Task: estimate the DFT-r2SCAN result for Gd4Sb3 (space group I-43d).
Answer: volume 28.8 Å³/atom

Q: What does DFT-r2SCAN give for KFeS2 (space group C2)?
A: The volume is 24.8 Å³/atom.
In experiments on KFeS2 (C2/c), the volume is 24.80 Å³/atom (diffraction).

Q: What does DFT-HSE06 give for KCrO2 (space group R-3m)?
A: The volume is 11.9 Å³/atom.
When it is measured, the volume is 11.97 Å³/atom (diffraction).

Q: What does DFT-HSE06 give for LiZn(CO3)(OH) (space group Pmn2_1)?
A: The volume is 10.6 Å³/atom.

Q: What does DFT-r2SCAN give for Tl4BaSBr4 (space group I4/mmm)?
A: The volume is 36.3 Å³/atom.

Q: What does r²SCAN+rVV10 give for Mg2NiH4 (space group C2/c)?
A: The volume is 9.4 Å³/atom.
As measured, Mg2NiH4 (C2/m) has a volume of 9.81 Å³/atom (diffraction).

Task: estimate the DFT-PBE result for ScNiBN (space group P4/nmm).
Answer: volume 10.2 Å³/atom

Q: What does DFT-PBE give for CsPt2Se3 (space group R-3m)?
A: The volume is 30.0 Å³/atom.

Task: estimate the DFT-r2SCAN result for hexagonal ZrO (space group P-62m).
Answer: volume 12.9 Å³/atom
As measured, ZrO (Fm-3m) has a volume of 12.33 Å³/atom (diffraction).

Q: What does DFT-r2SCAN give for KWF7 (space group Cmcm)?
A: The volume is 18.1 Å³/atom.

Task: estimate the r²SCAN+rVV10 result for CaNi2SiAs (space group P4/nmm).
Answer: volume 15.4 Å³/atom

Task: estimate the DFT-r2SCAN result for Mg2PbN (space group P6_3/mmc).
Answer: volume 17.6 Å³/atom